Simulation summary

| compound | space group | functional | remark | volume per atom [A^3/atom] | experiment |
|---|---|---|---|---|---|
| LaNi4Si2 | I4/mcm | DFT (PBEsol) | - | 14 | - |
| tetragonal silver mercury aluminum sulfide AgHg2AlS4 | #121 | DFT (r2SCAN) | - | 24 | - |
| monoclinic Ag-Cu compound Ag4Cu | #15 | DFT (PBEsol) | - | 16 | - |
| monoclinic Sr-Ir-Sn compound Sr2Ir2Sn | #15 | DFT (PBEsol) | - | 24 | - |
| orthorhombic yttrium iridium silicide YIrSi | #62 | DFT (r2SCAN) | - | 18 | - |
| TiTaCo4Ni2 | Pmm2 | DFT (PBEsol) | - | 11 | - |
| trigonal AlBaAsPO8 | #156 | DFT (PBEsol) | - | 14 | - |
| Ir2CoPtGe4Si4 | P2/m | mBEEF | - | 15 | - |
| orthorhombic hafnium tungsten oxide HfWO4 | #65 | SevenNet-0 (machine-learned potential) | doubtful: it relaxed to a cell whose proportions differ from the given one's by over 8% | 13 | - |
| BaNb2O6 | Pbam | r2SCAN+D3(BJ)-ATM | - | 14 | BaNb2O6 (P21/c): volume = 13.86 Å³/atom (diffraction) |
| monoclinic Zn2GeSi2O8 | #12 | DFT (r2SCAN) | - | 11 | - |
| orthorhombic Ca-Sn compound Ca3Sn5 | #63 | hybrid DFT (HSE06) | - | 28 | - |
| Sc3ZnO | Pm-3m | SevenNet-l3i5 (machine-learned potential) | - | 17 | - |
| hexagonal Mg-Zn-In compound MgZnIn | #187 | DFT (r2SCAN) | - | 20 | - |
| MgC2 | P42/mnm | PET-OMAD-S (machine-learned potential) | - | 13 | - |
| monoclinic CdNa2SiSeS3 | #8 | hybrid DFT (HSE06) | - | 22 | - |
| orthorhombic Mg-Cd-Ga compound MgCdGa7 | #44 | SevenNet-l3i5 (machine-learned potential) | doubtful: it relaxed to a cell whose proportions differ from the given one's by over 8% | 20 | - |
| monoclinic cadmium sulfide CdS | #8 | MACE-MPA-0+D3(BJ) (machine-learned potential) | - | 25 | CdS (F-43m): volume = 24.81 Å³/atom (diffraction) |
| hexagonal Ta-Ir-Rh compound TaIrRh | #194 | DFT (r2SCAN) | - | 15 | - |
| AgZnVO4 | I-4 | PET-OMat-S (machine-learned potential) | - | 16 | - |
| tetragonal Ni-Cu-Al compound Ni2CuAl4 | #139 | hybrid DFT (HSE06) | - | 14 | - |
| rhombohedral iridium aluminum fluoride IrAlF6 | #148 | DFT (r2SCAN) | - | 11 | - |
| orthorhombic cadmium zinc selenide Cd2ZnSe3 | #36 | DFT (r2SCAN) | - | 27 | - |
| orthorhombic Ti-Co-Ni compound Ti4CoNi3 | #38 | r2SCAN+rVV10 | - | 13 | - |